First-principles data

Compound  Space group  Case  Theory  Remark  Result  experimental value
CGeSi4  Cm  -  r2SCAN+rVV10  doubtful: it includes the strain energy of another functional's geometry  formation energy 0.18 eV per atom  -
2H-GaAs  -  -  HISS  -  mean atomic volume 22.4 A^3/atom  GaAs (F-43m): volume = 22.59 Å³/atom (diffraction)
V4WRu  No. 65  (001) biaxial strain, ε∥ = -3%, ε⊥ = 0  r2SCAN  -  min. optical phonon freq. at Γ (imag. as negative) 195.3 cm^-1  -
CaSn2  No. 227  -  r2SCAN+SOC  doubtful  electronic DOS in a window of about ±0.2 eV centered on the Fermi energy 0.090 states/eV per atom  -